Simulation summary

| Compound | Symmetry | Case | observed | Functional | Result |
|---|---|---|---|---|---|
| AgAl2Se4 | P-42m | - | - | hybrid DFT (HSE06) | elastic stiffness constant C33 48.29 GPa; elastic stiffness constant C44 15.38 GPa; Poisson's ratio from the Hill-averaged bulk and shear moduli 0.341; polycrystalline longitudinal sound velocity 3.459 km/s; isotropic aggregate VS 1.698 km/s; θD^el 192.7 K |
| Sn₂HgS₃ | I4/mmm | - | - | r2SCAN+rVV10 | elastic stiffness constant C33 98.20 GPa; elastic stiffness constant C44 7.49 GPa; Poisson's ratio from the Hill-averaged bulk and shear moduli 0.373; polycrystalline longitudinal sound velocity 3.708 km/s; isotropic aggregate VS 1.668 km/s; θD^el 197.5 K |
| Y₃Zn₂Ga | P3̄m1 | - | - | hybrid DFT (HSE06) | elastic stiffness constant C33 136.6 GPa; elastic stiffness constant C44 33.17 GPa; Poisson's ratio from the Hill-averaged bulk and shear moduli 0.251; polycrystalline longitudinal sound velocity 4.568 km/s; isotropic aggregate VS 2.634 km/s; θD^el 306.3 K |
| V₂CSb | P6₃/mmc | - | - | DFT (r2SCAN) | elastic stiffness constant C33 242.6 GPa; elastic stiffness constant C44 35.23 GPa; Poisson's ratio from the Hill-averaged bulk and shear moduli 0.358; polycrystalline longitudinal sound velocity 5.488 km/s; isotropic aggregate VS 2.582 km/s; θD^el 362.9 K |
| Mg₂SiTe₄ | I4̄2m | - | - | DFT-PBEsol | elastic stiffness constant C33 23.89 GPa; elastic stiffness constant C44 14.39 GPa; Poisson's ratio from the Hill-averaged bulk and shear moduli 0.335; polycrystalline longitudinal sound velocity 2.861 km/s; isotropic aggregate VS 1.425 km/s; θD^el 147.8 K |
| SrCuSeF | P4/nmm | - | - | DFT-PBEsol | elastic stiffness constant C33 85.17 GPa; elastic stiffness constant C44 30.37 GPa; Poisson's ratio from the Hill-averaged bulk and shear moduli 0.306; polycrystalline longitudinal sound velocity 4.291 km/s; isotropic aggregate VS 2.267 km/s; θD^el 289.8 K |
| Ba₅Sn | P4/mmm | - | - | DFT-PBEsol | elastic stiffness constant C33 11.46 GPa; elastic stiffness constant C44 9.15 GPa; Poisson's ratio from the Hill-averaged bulk and shear moduli 0.275; polycrystalline longitudinal sound velocity 2.049 km/s; isotropic aggregate VS 1.142 km/s; θD^el 102.1 K |
| Li | I4/mmm | - | Li (Im-3m): Poisson's ratio 0.362, transverse speed of sound 2.29 km/s (polycrystal, 295 K, ultrasonic pulse-echo); Li (bcc, Im-3m): longitudinal speed of sound 6030 m/s (293 K); Li (phase not stated): Debye temperature 344 K (mostly from low-temperature calorimetry) | DFT-PBEsol | elastic stiffness constant C33 15.28 GPa; elastic stiffness constant C44 12.44 GPa; Poisson's ratio from the Hill-averaged bulk and shear moduli 0.334; polycrystalline longitudinal sound velocity 6.062 km/s; isotropic aggregate VS 3.027 km/s; θD^el 372.2 K |
| Ca₂GeO₄ | I4/mmm | at a pressure of 16 GPa | - | DFT-PBEsol | elastic stiffness constant C33 415.9 GPa; elastic stiffness constant C44 94.86 GPa; Poisson's ratio from the Hill-averaged bulk and shear moduli 0.283; polycrystalline longitudinal sound velocity 8.716 km/s; isotropic aggregate VS 4.793 km/s; θD^el 722.7 K |
| La₂NOCl | P3m1 | - | - | DFT-PBEsol | elastic stiffness constant C33 86.92 GPa; elastic stiffness constant C44 35.94 GPa; Poisson's ratio from the Hill-averaged bulk and shear moduli 0.300; polycrystalline longitudinal sound velocity 4.558 km/s; isotropic aggregate VS 2.434 km/s; θD^el 296.8 K |
| HfN | P6₃/mmc | initial space group P63/mmc | HfN (Fm-3m): Debye temperature 421 K (calorimetric); HfN (cubic, Fm-3m): Poisson's ratio 0.25 | SOGGA11 | elastic stiffness constant C33 601.8 GPa; elastic stiffness constant C44 138.7 GPa; Poisson's ratio from the Hill-averaged bulk and shear moduli 0.234; polycrystalline longitudinal sound velocity 6.115 km/s; isotropic aggregate VS 3.602 km/s; θD^el 525.3 K |
| Ti₂Cu₂GeSiSb₂ | P4̄m2 | - | - | DFT-PBEsol | elastic stiffness constant C33 120.0 GPa; elastic stiffness constant C44 60.66 GPa; Poisson's ratio from the Hill-averaged bulk and shear moduli 0.303; polycrystalline longitudinal sound velocity 5.013 km/s; isotropic aggregate VS 2.663 km/s; θD^el 348.9 K |
| Ti3ZrBi2P2 | P3m1 | on the lattice of Hf3ZrBi2P2 | - | DFT (r2SCAN) | elastic stiffness constant C33 129.8 GPa; elastic stiffness constant C44 65.08 GPa; Poisson's ratio from the Hill-averaged bulk and shear moduli 0.214; polycrystalline longitudinal sound velocity 4.512 km/s; isotropic aggregate VS 2.723 km/s; θD^el 322.6 K |
| Mo₃GaC₂ | P6₃/mmc | with the lattice vectors of Cr₃GaC₂ | - | DFT (r2SCAN) | elastic stiffness constant C33 564.1 GPa; elastic stiffness constant C44 267.0 GPa; Poisson's ratio from the Hill-averaged bulk and shear moduli 0.332; polycrystalline longitudinal sound velocity 8.124 km/s; isotropic aggregate VS 4.078 km/s; θD^el 616.6 K |
| YZrSbO₆ | P312 | - | - | DFT-PBEsol | elastic stiffness constant C33 163.1 GPa; elastic stiffness constant C44 78.13 GPa; Poisson's ratio from the Hill-averaged bulk and shear moduli 0.301; polycrystalline longitudinal sound velocity 6.599 km/s; isotropic aggregate VS 3.520 km/s; θD^el 495.0 K |
| WRuCu | I4mm | with the lattice vectors of NbRuCu | - | DFT (r2SCAN) | elastic stiffness constant C33 338.2 GPa; elastic stiffness constant C44 101.2 GPa; highest spin magnetic moment among all atomic sites 0.477 Bohr magnetons |
| Rb₂NaNbO₄ | I4̄2m | - | - | DFT-PBEsol | elastic stiffness constant C33 82.45 GPa; elastic stiffness constant C44 0.70 GPa; Poisson's ratio from the Hill-averaged bulk and shear moduli 0.432 |
| Zr3TiSb4 | P3m1 | - | - | DFT-PBEsol | elastic stiffness constant C33 149.3 GPa; elastic stiffness constant C44 99.23 GPa; Poisson's ratio from the Hill-averaged bulk and shear moduli 0.295; polycrystalline longitudinal sound velocity 4.795 km/s; isotropic aggregate VS 2.587 km/s; θD^el 300.9 K |
| Zr₃TiC₂Ga₂ | P3m1 | with the lattice vectors of Zr₃TiC₂Sn₂ | - | DFT (r2SCAN) | elastic stiffness constant C33 183.7 GPa; elastic stiffness constant C44 70.74 GPa; Poisson's ratio from the Hill-averaged bulk and shear moduli 0.176; polycrystalline longitudinal sound velocity 6.015 km/s; isotropic aggregate VS 3.773 km/s; θD^el 478.4 K |
| Ti₂RuNiBi₂ | I4̄2d | with the lattice vectors of Zr₂RuNiBi₂ | - | DFT-PBEsol | elastic stiffness constant C33 147.6 GPa; elastic stiffness constant C44 35.25 GPa; Poisson's ratio from the Hill-averaged bulk and shear moduli 0.303; polycrystalline longitudinal sound velocity 3.905 km/s; isotropic aggregate VS 2.075 km/s; θD^el 251.6 K |
| CsYbS2 | P63/mmc | - | - | hybrid DFT (HSE06) | elastic stiffness constant C33 93.95 GPa; elastic stiffness constant C44 24.55 GPa; Poisson's ratio from the Hill-averaged bulk and shear moduli 0.247; polycrystalline longitudinal sound velocity 3.902 km/s; isotropic aggregate VS 2.262 km/s; θD^el 246.7 K |
| Ti₂WB₂ | P4/mbm | - | - | hybrid DFT (HSE06) | elastic stiffness constant C33 447.1 GPa; elastic stiffness constant C44 198.8 GPa; Poisson's ratio from the Hill-averaged bulk and shear moduli 0.198; polycrystalline longitudinal sound velocity 7.582 km/s; isotropic aggregate VS 4.651 km/s; θD^el 679.4 K |
| Ta₆VCrMn₈ | I4/mmm | - | - | DFT (r2SCAN) | elastic stiffness constant C33 495.5 GPa; elastic stiffness constant C44 94.65 GPa; Poisson's ratio from the Hill-averaged bulk and shear moduli 0.291; polycrystalline longitudinal sound velocity 5.778 km/s; isotropic aggregate VS 3.135 km/s; θD^el 438.0 K |
| ZnSnO3 | R32 | on the lattice of ZnPbO3 | - | DFT-PBEsol | elastic stiffness constant C33 194.1 GPa; elastic stiffness constant C44 32.92 GPa; Poisson's ratio from the Hill-averaged bulk and shear moduli 0.357; polycrystalline longitudinal sound velocity 5.022 km/s; isotropic aggregate VS 2.369 km/s; θD^el 343.5 K |
| Mo3Ru4Ti | I4/mmm | - | - | DFT (r2SCAN) | elastic stiffness constant C33 367.9 GPa; elastic stiffness constant C44 95.05 GPa; Poisson's ratio from the Hill-averaged bulk and shear moduli 0.358; polycrystalline longitudinal sound velocity 6.020 km/s; isotropic aggregate VS 2.833 km/s; θD^el 387.6 K |
| KTaO2 | P63/mmc | - | - | DFT (r2SCAN) | elastic stiffness constant C33 309.9 GPa; elastic stiffness constant C44 77.36 GPa; Poisson's ratio from the Hill-averaged bulk and shear moduli 0.237; polycrystalline longitudinal sound velocity 6.021 km/s; isotropic aggregate VS 3.535 km/s; θD^el 501.4 K |
| Zr₄C₂PSe | P6̄m2 | with the lattice vectors of Ti₄C₂PSe | - | DFT (r2SCAN) | elastic stiffness constant C33 618.3 GPa; elastic stiffness constant C44 289.2 GPa; Poisson's ratio from the Hill-averaged bulk and shear moduli 0.295; polycrystalline longitudinal sound velocity 8.855 km/s; isotropic aggregate VS 4.772 km/s; θD^el 674.6 K |
| Nb4Ga3 | P6/mmm | - | - | DFT-PBEsol | elastic stiffness constant C33 345.6 GPa; elastic stiffness constant C44 83.88 GPa; Poisson's ratio from the Hill-averaged bulk and shear moduli 0.304; polycrystalline longitudinal sound velocity 5.712 km/s; isotropic aggregate VS 3.030 km/s; θD^el 399.5 K |
| CaBiPO₆ | P312 | - | - | DFT-PBEsol | elastic stiffness constant C33 123.0 GPa; elastic stiffness constant C44 42.98 GPa; Poisson's ratio from the Hill-averaged bulk and shear moduli 0.292; polycrystalline longitudinal sound velocity 5.698 km/s; isotropic aggregate VS 3.086 km/s; θD^el 443.3 K |
| cadmium dolomite (MgCdC₂O₆) | - | - | - | DFT (r2SCAN) | elastic stiffness constant C33 128.4 GPa; elastic stiffness constant C44 44.95 GPa; Poisson's ratio from the Hill-averaged bulk and shear moduli 0.301; polycrystalline longitudinal sound velocity 6.677 km/s; isotropic aggregate VS 3.565 km/s; θD^el 544.8 K |
| Ta₃Hf₄ | I4/mmm | - | - | DFT-PBEsol | elastic stiffness constant C33 158.7 GPa; elastic stiffness constant C44 47.40 GPa; Poisson's ratio from the Hill-averaged bulk and shear moduli 0.376; polycrystalline longitudinal sound velocity 3.481 km/s; isotropic aggregate VS 1.552 km/s; θD^el 193.0 K |
| CSe₂ | P4₂/mnm | at a pressure of 0.5 GPa | - | r2SCAN+D3(BJ) | elastic stiffness constant C33 12.83 GPa; elastic stiffness constant C44 4.79 GPa; Poisson's ratio from the Hill-averaged bulk and shear moduli 0.350 |